First-principles data

According to DFT (r2SCAN), RhAgS2 in R3m (remark: has imaginary modes; without LO-TO splitting) has a highest phonon wavenumber at q = 0 (without LO–TO splitting) of 384 1/cm.

At the r2SCAN+rVV10 level, SnHgAg2Te2S2 in Fmm2 (remark: has imaginary modes; without LO-TO splitting) shows a highest phonon wavenumber at q = 0 (without LO–TO splitting) of 300 1/cm.

At the DFT (r2SCAN) level, BaIrSbO6 in P312 (remark: without LO-TO splitting) shows a highest phonon wavenumber at q = 0 (without LO–TO splitting) of 677 1/cm.

At the r2SCAN+rVV10 level, Ag4IBr2Cl in I-42m (remark: has imaginary modes; without LO-TO splitting) shows a highest phonon wavenumber at q = 0 (without LO–TO splitting) of 194 1/cm.

At the DFT (r2SCAN) level, ScAg2AsSe4 in Imma (remark: has imaginary modes; without LO-TO splitting) shows a highest phonon wavenumber at q = 0 (without LO–TO splitting) of 249 1/cm.

According to r2SCAN+rVV10, Hg5SeS4 in P3m1 (remark: without LO-TO splitting) has a highest phonon wavenumber at q = 0 (without LO–TO splitting) of 285 1/cm.

At the DFT (r2SCAN) level, SnIr4Sc3 in R-3m (remark: without LO-TO splitting) shows a highest phonon wavenumber at q = 0 (without LO–TO splitting) of 295 1/cm.

According to DFT (r2SCAN), Pd2Y3Si3 in Cmcm (remark: without LO-TO splitting) has a highest phonon wavenumber at q = 0 (without LO–TO splitting) of 347 1/cm.

According to r2SCAN+rVV10, B1 CaSe (remark: without LO-TO splitting) has a highest phonon wavenumber at q = 0 (without LO–TO splitting) of 186 1/cm. Experimentally, CaSe (Fm-3m) has a highest zone-centre phonon of 168 cm⁻¹ (single crystal, infrared reflection).

At the r2SCAN+rVV10 level, ZnSr2SbP in P21/m (remark: without LO-TO splitting) shows a highest phonon wavenumber at q = 0 (without LO–TO splitting) of 373 1/cm.

At the DFT (r2SCAN) level, MoCr2Si6 in C222 (remark: without LO-TO splitting) shows a highest phonon wavenumber at q = 0 (without LO–TO splitting) of 481 1/cm.

According to r2SCAN+rVV10, α-GaGeTe (remark: without LO-TO splitting) has a highest phonon wavenumber at q = 0 (without LO–TO splitting) of 297 1/cm. As measured, it has a highest zone-centre phonon of 296 cm⁻¹ (alpha, trigonal layered, 300 K, Raman scattering).

According to r2SCAN+U, NiNa4TeO6 in P-1 (remark: without LO-TO splitting) has a highest phonon wavenumber at q = 0 (without LO–TO splitting) of 678 1/cm.

According to DFT (r2SCAN), SrB2S4 in P21/c (remark: without LO-TO splitting) has a highest phonon wavenumber at q = 0 (without LO–TO splitting) of 777 1/cm.

According to DFT (r2SCAN), Cs2HAsO4·2H2O in P21/c (remark: without LO-TO splitting) has a highest phonon wavenumber at q = 0 (without LO–TO splitting) of 3423 1/cm.

According to DFT (r2SCAN), Zn3CaO4 in Cm (remark: without LO-TO splitting) has a highest phonon wavenumber at q = 0 (without LO–TO splitting) of 548 1/cm.

At the r2SCAN+rVV10 level, Al2GaBiS6 in C2/c (remark: without LO-TO splitting) shows a highest phonon wavenumber at q = 0 (without LO–TO splitting) of 538 1/cm.

According to r2SCAN+rVV10, ScRb3Cl6 in Fm-3m (remark: has imaginary modes; without LO-TO splitting) has a highest phonon wavenumber at q = 0 (without LO–TO splitting) of 319 1/cm.

According to DFT (r2SCAN), Ru2YbP2 in I4/mmm (remark: without LO-TO splitting) has a highest phonon wavenumber at q = 0 (without LO–TO splitting) of 402 1/cm.

According to PBEsol+U, IrAg2F6 in C2/m (remark: has imaginary modes; without LO-TO splitting) has a highest phonon wavenumber at q = 0 (without LO–TO splitting) of 562 1/cm.

At the DFT (r2SCAN) level, κ-Mo4Zr9O3 (remark: without LO-TO splitting) shows a highest phonon wavenumber at q = 0 (without LO–TO splitting) of 471 1/cm.

At the r2SCAN+rVV10 level, C4H6BCrF5N2 in C2/c (remark: without LO-TO splitting) shows a highest phonon wavenumber at q = 0 (without LO–TO splitting) of 3143 1/cm.

According to DFT (r2SCAN), Ba2In2O5 in C2/m (remark: without LO-TO splitting) has a highest phonon wavenumber at q = 0 (without LO–TO splitting) of 586 1/cm.

According to DFT (r2SCAN), SnCuTm in P63/mmc (remark: has imaginary modes; without LO-TO splitting) has a highest phonon wavenumber at q = 0 (without LO–TO splitting) of 214 1/cm.